compound & symmetry & method & volume [Å³/atom] & lab value \\
\hline
NdCu3Fe4O12 & Im-3 & r2SCAN+U & 10.2 & volume = 10.06 Å³/atom (100 K, diffraction) \\
Zn6Al & P4/nbm & r2SCAN & 15.6 & - \\
HfMnRuAl & F$\bar{4}$3m & r2SCAN & 15.7 & - \\
BaCa(OH)2Cl2 & P3m1 & r2SCAN & 18.8 & - \\
Eu$_2$Tl$_3$In & P3m1 & r2SCAN & 29.6 & - \\
Na$_2$Pa$_2$PuSe$_6$ & C2/m & r2SCAN+rVV10 & 28.5 & - \\
La$_2$RhGa$_{12}$ & P4/nbm & r2SCAN & 19.4 & - \\
C$_{14}$H$_{17}$N$_3$O$_4$ & P$\bar{1}$ & r2SCAN+rVV10 & 8.5 & - \\